Au2Sn3 (space group P63/mmc), (0001) surface, 19.7 Å film by r²SCAN+rVV10 (remark: doubtful) -> density of states within about 0.2 eV of the Fermi level 0.387 states/eV per atom
cubic intermetallic CrMn2Ga (space group #225), neutral antisite Mn on the Cr sublattice (MnCr), 32 atoms per supercell by PBEsol (remark: doubtful: the run may have ended in a false, metastable or unconverged electronic or spin state) -> density of states within about 0.4 eV of the Fermi level 0.929 states/eV per atom, spin polarisation near the Fermi level -50.08 %, net spin moment of the cell 10.82 μB, largest spin moment on one atom 1.527 μB
orthorhombic calcium tin selenide CaSn4Se6(1 0 0) slab (space group #35), 8.7 Å thick layer by PBEsol+D3 -> work function 4.81 eV
La4AlIn3Se8 (space group Cm) by PBEsol -> calculated band gap 0.00 eV
cubic barium iron bismuth oxide Ba2FeBiO6 (space group #225) by r2SCAN (remark: not the ground state) -> lattice constant a 8.286 Å, density 7.420 g/cm³, mean distance to the nearest neighbour 2.140 Å, shortest distance between two atoms 1.899 Å
BaSrCdPBi (space group Cmc21) by r2SCAN -> mean electron mass 0.13 electron masses
monoclinic ZrSnPtSe5S (space group #8) by MS1 (remark: doubtful: it includes the strain energy of another functional's geometry) -> energy of formation -0.70 eV per atom
rhombohedral lanthanum oxide La4O (space group #166), Cl at the O position (ClO), 1 of 7 replaced by HSE12s -> density of states within about 0.4 eV of the Fermi level 0.878 states/eV per atom
Ni2GeO4 (space group Fd-3m), P substituting for O, 1 in 32 by HSE06 (remark: doubtful: it includes the strain energy of another functional's geometry) -> substitution energy 6.05 eV
tetragonal ordered Ta0.5Nb0.5W3 (space group #123), neutral Nb-site vacancy (VNb), 32 atoms per supercell by r2SCAN -> mean outward shift of the defect site's first shell of neighbours -0.052 Å, largest shift of a host atom 0.052 Å
BaMoWO6 (space group P312) by SOGGA -> volume 15.1 Å³ per atom
tetragonal zinc tantalum oxide ZnTa2O6 (space group #136), Hf at the Ta position (HfTa), 1 of 8 replaced by r2SCAN -> lattice constant a 4.751 Å, lattice constant c 9.237 Å, mean distance from the doped site to its 6 nearest neighbours 2.070 Å, change in volume per atom 1.023 %
tetragonal intermetallic CoPtZn2 (space group #123), neutral Pt-site vacancy (VPt), 32 atoms per supercell by PBEsol+DMFT -> largest lasting moment of a d shell in the paramagnet 0.939 μB, largest instantaneous moment of a d shell 1.554 μB
Na2PbCdCl6 (space group R3), neutral Pb-on-Na antisite (site 2 of 2), 30-atom cell by HSE06 -> calculated widest gap near the Fermi level 4.060 eV, calculated gap between filled and empty levels 0.000 eV
monoclinic ordered Cd0.25Zn0.75Se (space group #8) by HSE06 -> calculated widest gap near the Fermi level 2.086 eV, calculated gap between filled and empty levels 2.086 eV [lab value: Cd0.25Zn0.75Se (alloy, F-43m): band gap 2.46 eV (film, 15 K, photoluminescence)]
hexagonal zirconium nickel silicide ZrNi3Si2 (space group #191), Ti at the Zr position (TiZr), 1 of 6 replaced by PBEsol -> density of states within about 0.4 eV of the Fermi level 0.820 states/eV per atom, spin polarisation near the Fermi level -1.94 %, net spin moment of the cell 4.84 μB, largest spin moment on one atom 0.658 μB
orthorhombic iron bismuth oxide FeBiO4 (space group #65) by r2SCAN -> density of states within about 0.4 eV of the Fermi level 0.123 states/eV per atom, spin polarisation near the Fermi level 64.74 %, largest spin moment on one atom 4.053 μB
monoclinic Sn3Ge3Si (space group #8) by PET-MAD-S 1.6 (machine-learned potential) -> shear modulus (Hill average) 29.15 GPa, Young's modulus (Hill average) 73.83 GPa, Poisson's ratio (Hill average) 0.267, Vickers hardness (empirical estimate) 4.401 GPa
L12 PdCu3 (space group Pm-3m), Hf substituting for Pd, 1 in 8 by r²SCAN+D3(BJ)-ATM -> substitution energy 0.43 eV
trigonal In12Al11GeP20Sb4 (space group #156) by HSE06 -> density of states within about 0.4 eV of the Fermi level 0.067 states/eV per atom
tetragonal intermetallic ScRhGa5 (space group #123), neutral Ga-site vacancy (VGa) (12-fold site), 28 atoms per supercell by HSE03 -> density of states within about 0.4 eV of the Fermi level 0.288 states/eV per atom
orthorhombic barium manganese tantalum oxide Ba4MnTaO8 (space group #65), neutral O-site vacancy (VO) (next to 1 Mn and 1 Ta), 28 atoms per supercell by r2SCAN -> mean outward shift of the defect site's first shell of neighbours 0.007 Å, largest shift of a host atom 0.173 Å
rhombohedral ordered Sn0.2Ge0.8S0.2Se0.8(11-20) slab (space group #160), 5.9 Å thick layer by PET-OMAD-S (machine-learned potential) -> surface energy 0.52 J/m²
monoclinic Cu2HgSnSe3S (space group #8) by MACE-MPA-0 (machine-learned potential) -> shear modulus (Hill average) 17.83 GPa, Young's modulus (Hill average) 47.96 GPa, highest zone-centre vibration of the computed cell 275.4 cm⁻¹, energy of mixing from Cu2HgSnSe4 and Cu2HgSnS4 in the I-42m structure 0.115 meV/atom, Poisson's ratio (Hill average) 0.345, longitudinal speed of sound in a polycrystal 3.533 km/s